DFT results

r2SCAN+D4 gives the (110) surface of CsCl-type CsAu (space group Pm-3m) (15.5 Å film) a conduction band minimum below the vacuum level of 2.28 eV. In the lab, CsAu (Pm-3m) shows an electron affinity of 1.5 eV. DFT (LDA) gives a (11-20)-oriented rhombohedral GeSe surface (film thickness 15.7 Å) a conduction band minimum below the vacuum level of 4.42 eV. As measured, GeSe (Pnma) has an electron affinity of 4.27 eV (ionisation energy less the band gap). DFT-PBEsol gives a (110) film of HgS (about 10 Å thick, with Se for the outermost S) a conduction band minimum below the vacuum level of 4.84 eV. DFT (LDA) predicts that a (110)-oriented orthorhombic AgPAsI surface (space group Pmm2, orthorhombic) (film thickness 5.5 Å) has a conduction band minimum below the vacuum level of 4.77 eV.